Computed values

Calculations on strontium aluminum nitride (Sr3AlN3) (P63/m) with r2SCAN yield an atomic volume of 19.2 Å3/atom.
With r2SCAN, we obtain for titanium aluminum carbide (Ti8AlC4) (P63/mmc) an atomic volume of 13.4 Å3/atom.
Calculations on calcium copper oxide (Ca5Cu6O12) (P2/c) with r2SCAN yield an atomic volume of 12.2 Å3/atom. Experimentally, Ca5Cu6O12 (P2/c) has a volume of 12.23 Å³/atom (diffraction).
Calculations on zirconium titanium germanide (ZrTi2Ge) (Cmcm) with r2SCAN yield an atomic volume of 18.1 Å3/atom.
With r2SCAN, we obtain for ErTaO4 (C2/c) an atomic volume of 12.0 Å3/atom. In the lab, ErTaO4 (P2/c) shows a volume of 12.17 Å³/atom (diffraction).
With r2SCAN, we obtain for the Mn-Fe-Ir compound Mn5FeIr6 (Cmmm) an atomic volume of 13.5 Å3/atom.
With optB86b-vdW, we obtain for terbium thorium carbide (TbThC) (R3m) an atomic volume of 23.4 Å3/atom.
Calculations on NbSi (Cmcm) with r2SCAN yield an atomic volume of 15.3 Å3/atom.